Computed values

r2SCAN predicts that Hf₄N (#221) has a net magnetization of 0.00 μB/atom.
Boltzmann equation in r²SCAN gives ZnAl2GeN4 (Pmn21) (temperature: 300) a mean κ_lat at T = 300 K obtained by solving the phonon Boltzmann equation with r2SCAN force constants of 71.44 W/m·K, a κ_lat along the lowest-conductivity axis (T = 300 K, BTE, r²SCAN) of 63.25 W/m·K, a κL,max/κL,min at 300 K (r2SCAN, BTE) of 1.20, a r2SCAN average phonon linewidth-to-frequency ratio at 300 K of 0.4 % and a proportion of κL due to wave-like phonon tunnelling at 300 K (Boltzmann equation, r2SCAN) of 0.00 %.
r2SCAN gives Pr₂O₂S (#164) (remark: 4f moments left out) a net magnetization of 0.00 μB/atom.
Experimentally, CdGeP2 (I-42d) has a thermal conductivity of 11 W/(m K) (chalcopyrite, 300 K). Boltzmann equation in r²SCAN+rVV10 gives chalcopyrite CdGeP2 (I-42d) a proportion of κL due to wave-like phonon tunnelling at 300 K (Boltzmann equation, r2SCAN) of 1.00 %, a κL,max/κL,min at 300 K (r2SCAN, BTE) of 1.03, a κ_lat along the lowest-conductivity axis (T = 300 K, BTE, r²SCAN) of 13.70 W/m·K, an average phonon linewidth-to-frequency ratio at 300 K from the Boltzmann transport equation with r2SCAN of 0.67 % and a mean phonon thermal conductivity κph at 300 K calculated using r2SCAN with van der Waals corrections of 14.0 W/m·K.
r2SCAN predicts that Y₃AlO₆ (#36) has a mean atomic volume of 13.0 Å³ per atom.
AMSET without the carriers' screening of phonons (r²SCAN's bands fitted to HSE06's, with spin-orbit coupling) gives Sn2SeS (Pmc21) (temperature: 600, bands: hse06, carriers: electrons, doping: 19) an electron mobility at 600 K (AMSET) of 77 cm²/Vs, a μe (AMSET, 600 K, second-best axis) of 90 cm²/Vs, a relative contribution of polar optical phonons to electron scattering in the pure crystal at 600 K of 97 %, a Fröhlich scattering rate for electrons in the pristine material at 600 K of 82.0 per ps, a μe (n = 10¹⁹ cm⁻³, 600 K, AMSET) of 69 cm²/Vs and an electrical conductivity at an electron concentration of 10¹⁹ cm⁻³ and 600 K (AMSET) of 110 S/cm.
When RbPO3 (P21/c) is measured, the volume is 16.50 Å³/atom (diffraction). r²SCAN+rVV10 gives RbPO₃ (#14) a mean atomic volume of 16.1 Å³ per atom.
DD-RSH-CAM with spin-orbit coupling gives Sr3Sc4O9 (R3) a computed energy band gap of 6.29 eV.
r2SCAN gives Cu₂Te₂Se (#2) an intraband plasma energy at the r2SCAN level of 2.01 eV, a r2SCAN square-wire resistivity ρ (w = 8 nm, T = 300 K) of 148.5 μΩ-cm, a ρph(77 K) from Ziman's formula with r2SCAN of 30.30 μΩ-cm, a Drude transport lifetime τtr at T = 300 K of 8.8 fs, a temperature coefficient of the phonon-limited resistivity at 300 K in r2SCAN of 0.341 % per K and a r2SCAN electrical resistivity anisotropy ratio (max/min) of 5.74.
r²SCAN+U, with PBEsol+U's ε∞ predicts that KCu4MgV3O13 (P21/m) has a max. Gamma-point phonon frequency (incl. LO/TO splitting) of 991 1/cm.
HSE06 predicts that Cu₂HgSnTeS₃ (#8) (remark: with spin-orbit coupling) has a decomposition energy (negative if stable) of 52 meV per atom.
r2SCAN predicts that YMgCd (#189) has a phonon-limited resistivity at 300 K along the most conductive direction (r2SCAN, with any spin-orbit correction) of 31.20 μΩ-cm.